PBEsol predicts that Ga2CuPS2 (I-4m2, tetragonal) (+4.5% [001] uniaxial strain, lateral dimensions fixed) has a CBM effective mass of 0.09 m_e. PET-MAD-S 1.6 (machine-learned potential) predicts that Au4CaP2 (Cmmm, orthorhombic) has a Hill-averaged shear modulus GH of 7.68 GPa, an isotropic Young's modulus in the Voigt–Reuss–Hill (VRH) scheme of 22.45 GPa, a Poisson's ratio νH in the Hill approximation of 0.461, an isotropic aggregate VP of 3.058 km/s, an aggregate shear-wave velocity VS of 0.820 km/s and a Debye temperature from elastic constants of 105.4 K. MACE-MPA-0 (machine-learned potential) predicts that Sn5C4O (Immm, orthorhombic) has a volume of 13.7 Å^3/atom. HSE06+D3(BJ) predicts that C6H13ClN2 (Cmc21, orthorhombic) (remark: without LO-TO splitting) has a highest optical phonon frequency at Γ of 3182 cm^-1. HISS gives Pt2Ni2CoRh (Cm, monoclinic) a D(E) averaged from about 0.2 eV below to about 0.2 eV above EF of 0.339 states/eV per atom, a spin polarization near the Fermi level of -36.78 % and a maximum atom-resolved spin moment of 2.393 μ_B. HSE12s+SOC predicts that MgPb4S2Se3 (R-3m, rhombohedral) (remark: doubtful) has a CBM effective mass of 0.27 m_e. HSE06 predicts that Zn2CaAs2 (P4/nmm, tetragonal) (remark: doubtful) has a D(E) averaged from about 0.2 eV below to about 0.2 eV above EF of 0.203 states/eV per atom. When MnSi (P213) is measured, the bulk modulus is 167 GPa (X-ray diffraction in a diamond anvil cell). r2SCAN predicts that B20 manganese monosilicide has a bulk elastic modulus of 186 GPa.